First-principles data

Crystal & Symmetry & System & Method & Computed band gap [eV] & measured \\
\hline
C$_8$H$_{16}$N$_2$O$_8$S$_2$ & P$\bar{1}$, triclinic & external pressure of 6 GPa & HSE06+D3(BJ) & 4.31 & - \\
NiOF$_3$ & C2/m, monoclinic & -1.6% uniaxial deformation along [010] & PBEsol+DMFT & 1.51 & - \\
CAuClSe & Cmcm & -1.5% biaxial strain in the (010) plane & r2SCAN0 & 3.79 & - \\
NbTi$_4$N$_5$ (niobium titanium nitride) & I4/mmm, tetragonal & - & SCAN & 0.00 & - \\
Co5AlCu & I4mm & +1.6% biaxial strain in the (001) plane, other dimensions held & DFT (PBEsol) & 0.00 & - \\
Ru3YB2 & No. 191 & on the lattice of URu3B2 & HSE06 hybrid DFT & 0.00 & unstrained Ru3YB2 (P6/mmm): band gap = 0 eV (a metal, no gap) \\
C$_{12}$H$_{16}$NiO$_2$Se$_8$ & P$\bar{1}$, triclinic & - & TM & 0.32 & - \\
CSe$_2$ (carbon diselenide) & P4$_2$/mnm, tetragonal & external pressure of 1.5 GPa & GLLB-SC & 2.60 & - \\
Mg$_4$Mo$_3$WN$_8$ (magnesium molybdenum tungsten nitride) & Imm2, orthorhombic & (001) biaxial strain, ε$_∥$ = -3%, ε$_⊥$ = 0 & GW (G0W0 from r2SCAN) & 1.28 & - \\
ScSbSeTe$_2$ & - & freestanding sheet & r2SCAN meta-GGA & 1.27 & - \\
SrCuSF & P4/nmm & -3.6% uniaxial strain along [001] & M08-SO & 5.47 & unstrained SrCuSF (P4/nmm): band gap = 3.1 eV \\
Mg3ZnSeS2Te & C2 & - & HSE06 hybrid DFT & 2.35 & - \\